Computed values

| Compound | Space group | System | Functional | Remark | Result | observed |
|---|---|---|---|---|---|---|
| ordered Hf₀.₅Ti₀.₅N | Cm | - | TPSS | - | calculated band gap 0.0 eV | - |
| Zr3TaSi8 | C222 | - | r²SCAN | - | formation energy -0.5 eV/atom | - |
| gold | - | - | GGA-PBEsol | - | elastic constant C44 35.08 GPa; Poisson's ratio (Hill average) 0.435; longitudinal speed of sound in a polycrystal 3.278 km/s; transverse speed of sound in a polycrystal 1.110 km/s; elastic Debye temperature 146.2 K | C44 42 GPa (fcc, 298 K), Poisson's ratio 0.42, longitudinal speed of sound 3240 m/s (293 K, hard-drawn), transverse speed of sound 1.176 km/s (298 K, quasi-isotropic), Debye temperature 170 K (fcc) |
| ordered ZnSe₀.₄Te₀.₆ | R3m | under biaxial strain of -3.6% in the (0001) plane, other dimensions fixed | GGA-PBEsol | - | mean distance to the nearest neighbour 2.472 Å; shortest distance from Te to its first shell of neighbours 2.533 Å; longest distance from Te to its first shell of neighbours 2.581 Å | - |
| MgCdCu2O4 | P3m1 | - | GGA-PBE | - | magnetic moment 0.2 μB/atom | - |
| Al3P2As | I-4m2 | - | PET-OMAD-S (machine-learned potential) | - | elastic constant C44 52.55 GPa; Poisson's ratio (Hill average) 0.280; Vickers hardness (empirical estimate) 6.059 GPa; longitudinal speed of sound in a polycrystal 6.803 km/s; transverse speed of sound in a polycrystal 3.760 km/s; elastic Debye temperature 450.4 K | - |
| ZrTi6PtSi8 | Pm | +1.5% uniaxial strain along [001] | GGA-PBEsol | - | volume 15 Å³/atom | - |
| lithium metathioborate | R3m | - | PBE+D3(BJ) | without LO-TO splitting | highest zone-center phonon 936 cm-1 | - |